Simulation summary

r2SCAN+rVV10 gives Pd2SnRuTe6 (Pm) (no spin) a theoretical band gap of 0.00 eV.
r2SCAN gives NbCr2C2 (R-3m, No. 166) a theoretical band gap of 0.00 eV.
r2SCAN gives RaBa2HfO5 (Immm) a theoretical band gap of 3.15 eV.
PBEsol gives Mn6GaGe (I-4m2, No. 119) a theoretical band gap of 0.00 eV.
HSE06 predicts that iron ditelluride (Pa-3, No. 205) has a theoretical band gap of 0.00 eV. As measured, FeTe2 (marcasite, Pnnm) has a band gap of 0.92 eV (polycrystal, thermal gap, from data above 600 K).
r2SCAN gives InZrN (R-3m, No. 166) a theoretical band gap of 0.00 eV.
r2SCAN+U+rVV10 predicts that AlSnNbO6 (P321, No. 150) (no spin) has a theoretical band gap of 3.12 eV.
r2SCAN gives Pd2HfO6 (Pc, No. 7) a theoretical band gap of 0.46 eV.
HSE06 gives Fe8Ti3O18 (C2/m) a theoretical band gap of 3.21 eV.
r2SCAN gives Nb3CrGaN (P213, No. 198) a theoretical band gap of 0.00 eV.
an optimally tuned hybrid with spin-orbit coupling predicts that barium oxide (I4/m, No. 87) has a theoretical band gap of 3.51 eV. As measured, BaO (rocksalt, Fm-3m) has a band gap of 4.0 eV.
HSE06 gives Mg2ZnSeS2 (Cmc21, No. 36) a theoretical band gap of 3.81 eV.
HSE06 gives RaBiO3 (R-3, No. 148) a theoretical band gap of 0.49 eV.
r2SCAN predicts that Ta7Bi (P4/nmm) (no spin) has a theoretical band gap of 0.00 eV.
HSE06 predicts that Sr2MgIrO6 (I4/m, No. 87) has a theoretical band gap of 1.56 eV.
r2SCAN gives BaLa3As3S (P42/mcm, No. 132) a theoretical band gap of 0.27 eV.
DD-RSH-CAM with spin-orbit coupling predicts that K4CdO3 (Imm2, No. 44) has a theoretical band gap of 4.26 eV.
GW (G0W0@r2SCAN) gives LuTa7O19 (P-6c2, No. 188) a theoretical band gap of 5.15 eV.
r2SCAN gives ZnTaN2 (Immm, No. 71) a theoretical band gap of 0.47 eV.
HSE06 gives CsFeMoO5 (P31, No. 144) a theoretical band gap of 4.34 eV.
r2SCAN+U predicts that chromium vanadate (Pmn21, No. 31) has a theoretical band gap of 0.67 eV. In experiments on CrVO4 (phase II), the band gap is 2.6 eV.
HSE06 predicts that cubic boron arsenide has a theoretical band gap of 1.82 eV. Experimentally, it has a band gap of 1.81 eV (cubic).
HSE06 with spin-orbit coupling gives Sr3BiN (P63/mmc, No. 194) a theoretical band gap of 0.68 eV. In the lab, Sr3BiN (Pm-3m) shows a band gap of 0.89 eV (powder, diffuse reflectance).
DD-RSH-CAM predicts that potassium cyanide (R3m, No. 160) has a theoretical band gap of 9.89 eV.